{"compound": "ordered Sn0.25Ge0.75", "space_group": "R-3m", "system": "+3% uniaxial strain along [11-20]", "method": "HSE12", "calculated VBM–CBM gap [eV]": 0.00}
{"compound": "ordered Ba0.25Sr0.75GaSi", "space_group": "P-6m2", "method": "GGA-PBEsol", "calculated VBM–CBM gap [eV]": 0.00}
{"compound": "InAl2N3", "space_group": "P-3m1", "method": "HSE12", "calculated VBM–CBM gap [eV]": 4.24}
{"compound": "Al7NP3As3", "space_group": "R3m", "method": "HISS", "calculated VBM–CBM gap [eV]": 1.39}
{"compound": "InNbF6", "space_group": "Fm-3m", "method": "GW (G₀W₀@HSE06)", "calculated VBM–CBM gap [eV]": 7.79}
{"compound": "Nb3WS8", "space_group": "C2/m", "method": "HSE06+D3(BJ)", "calculated VBM–CBM gap [eV]": 0.00}
{"compound": "In2Al3P5", "space_group": "Imm2", "method": "BLYP+D3(BJ)", "calculated VBM–CBM gap [eV]": 1.76}
{"compound": "GeTiO4", "space_group": "C2221", "method": "HSE03", "calculated VBM–CBM gap [eV]": 5.84}
{"compound": "HfSnSe4", "space_group": "C2/m", "method": "r²SCAN+D3(BJ)", "calculated VBM–CBM gap [eV]": 0.00}
{"compound": "AlSiCN", "space_group": "P3m1", "system": "-3% biaxial strain in the (11-20) plane", "method": "HSE12s", "calculated VBM–CBM gap [eV]": 4.20}
{"compound": "ZrPtNi4", "space_group": "F-43m", "system": "at 2.5 GPa", "method": "r²SCAN+SOC", "calculated VBM–CBM gap [eV]": 0.00}
{"compound": "Ga2S2Te", "space_group": "I41md", "method": "r²SCAN0", "calculated VBM–CBM gap [eV]": 4.02}
{"compound": "Cd6STe5", "space_group": "C222", "method": "r²SCANh", "calculated VBM–CBM gap [eV]": 1.57}
{"compound": "CaPdF6", "space_group": "Fm-3m", "system": "+2% biaxial strain in the (111) plane", "method": "HSE06", "calculated VBM–CBM gap [eV]": 4.31}
{"compound": "Rb2Ba2BiSb", "space_group": "P-4m2", "method": "HSE06", "calculated VBM–CBM gap [eV]": 1.30}
{"compound": "CdIn2GeO6", "space_group": "R-3", "method": "GGA-PBEsol", "calculated VBM–CBM gap [eV]": 0.89}
{"compound": "InB3N4", "space_group": "P-43m", "method": "DD-RSH-CAM", "calculated VBM–CBM gap [eV]": 5.18}
{"compound": "Sr4GeTeI2", "space_group": "P2/m", "system": "+3% uniaxial strain along [100]", "method": "PBEsol+D3(BJ)", "calculated VBM–CBM gap [eV]": 0.00}
{"compound": "CdCu6In", "space_group": "P-6m2", "method": "r²SCAN", "calculated VBM–CBM gap [eV]": 0.00}
{"compound": "InAuI2", "space_group": "C2/m", "system": "-0.5% uniaxial strain along [100]", "method": "HSE06", "calculated VBM–CBM gap [eV]": 1.26}
{"compound": "ordered In0.5Ga0.5P0.5Sb0.5", "space_group": "Pm", "method": "r²SCAN", "remark": "doubtful: the gap is so narrow that the bands may be crossed or inverted", "calculated VBM–CBM gap [eV]": 0.13}
{"compound": "LaSi2TaO8", "space_group": "I-4m2", "method": "evGW0@PBEsol", "calculated VBM–CBM gap [eV]": 5.13}
{"compound": "BaPtGa2", "space_group": "R-3m", "method": "HSE06", "calculated VBM–CBM gap [eV]": 0.00}
{"compound": "Zn3SiAl", "space_group": "P63mc", "method": "GGA-PBEsol", "calculated VBM–CBM gap [eV]": 0.00}
{"compound": "ordered AlAs0.25Sb0.75", "space_group": "R3m", "system": "on the lattice of Ga4AsSb3", "method": "HSE06", "calculated VBM–CBM gap [eV]": 1.12}
{"compound": "ordered TiGe0.5Si1.5", "space_group": "Pmm2", "method": "r²SCAN", "calculated VBM–CBM gap [eV]": 0.00}
{"compound": "Ba2O2Te", "space_group": "C2/m", "method": "GGA-PBEsol", "calculated VBM–CBM gap [eV]": 1.14}
{"compound": "Sc2AsSe", "space_group": "P63/mmc", "system": "on the lattice of Sc2AsTe", "method": "HISS", "calculated VBM–CBM gap [eV]": 0.00}
{"compound": "Ca2PdSe", "space_group": "R-3m", "method": "HSE06", "remark": "doubtful: the k-points may have missed a band edge, or a crossing of bands", "calculated VBM–CBM gap [eV]": 0.56}
{"compound": "LaNbO4 (lanthanum niobate)", "space_group": "P2/c", "system": "on the lattice of LuNbO4", "observed": "unstrained LaNbO4 (monoclinic fergusonite, C2/c): band gap = 4.35 eV (powder, UV-vis diffuse reflectance)", "method": "GGA-PBEsol", "calculated VBM–CBM gap [eV]": 3.55}
{"compound": "ordered Mg0.5Zn1.5LaAl2", "space_group": "P-4m2", "method": "HSE06", "calculated VBM–CBM gap [eV]": 0.00}
{"compound": "PbSi7", "space_group": "P3m1", "method": "GGA-PBEsol", "calculated VBM–CBM gap [eV]": 0.00}